{"formula": "Cd4HgS4Se (11-20) surface", "sg": "No. 160", "case": "6.2 Å thick", "xc": "DFT-HSE06", "theoretical band gap [eV]": 2.37}
{"formula": "Y2S3", "sg": "Pnma", "case": "(010) surface, 5.7 Å film", "xc": "DFT (LDA)", "theoretical band gap [eV]": 1.75, "observed": "bulk Y2S3 (monoclinic, P21/m): band gap 2.58 eV"}
{"formula": "HgPbO3 (11-20) surface", "sg": "No. 148", "case": "5.8 Å thick", "xc": "DFT-r2SCAN", "theoretical band gap [eV]": 1.03}
{"formula": "MgV4S8", "sg": "No. 216", "xc": "DFT-HSE06", "theoretical band gap [eV]": 1.50}
{"formula": "TiPd3Zn2 (101) surface", "sg": "No. 123", "case": "11.0 Å thick", "xc": "DFT-r2SCAN", "theoretical band gap [eV]": 0.00}
{"formula": "double perovskite Ba2CoWO6", "xc": "HSE03", "theoretical band gap [eV]": 0.00, "observed": "optical gap 2.32 eV (powder, surface photovoltage at room temperature)"}
{"formula": "Sn3Ge2SiC2", "sg": "No. 6", "xc": "vdW-DF2", "theoretical band gap [eV]": 0.00}
{"formula": "MgLa2Y", "sg": "C2/m", "case": "(100) surface, 7.8 Å film", "xc": "DFT-HSE06", "theoretical band gap [eV]": 0.00}
{"formula": "TiWNi2Si2", "sg": "No. 11", "xc": "DFT-PBEsol", "theoretical band gap [eV]": 0.00}
{"formula": "Hf4ZrS5Se5", "sg": "No. 8", "case": "2D sheet, N = 2 layers", "xc": "r2SCAN+rVV10", "theoretical band gap [eV]": 0.99}
{"formula": "LiInF3 (010) surface", "sg": "No. 2", "case": "9.5 Å thick", "xc": "DFT-PBEsol", "theoretical band gap [eV]": 0.00}
{"formula": "Mo6Ag (010) surface", "sg": "No. 69", "case": "6.6 Å thick", "xc": "DFT-r2SCAN", "theoretical band gap [eV]": 0.00}
{"formula": "TiPdSi (010) surface", "sg": "No. 62", "case": "7.5 Å thick", "xc": "HISS+SOC", "theoretical band gap [eV]": 0.00}
{"formula": "LiAlS2", "sg": "I-42d", "xc": "DFT-PBEsol", "theoretical band gap [eV]": 3.37}
{"formula": "CuInGa3 (010) surface", "sg": "No. 11", "case": "5.8 Å thick", "xc": "r2SCAN+SOC", "theoretical band gap [eV]": 0.00}
{"formula": "In3Ga2P4Sb", "sg": "Cm", "xc": "sX-LDA", "theoretical band gap [eV]": 0.00}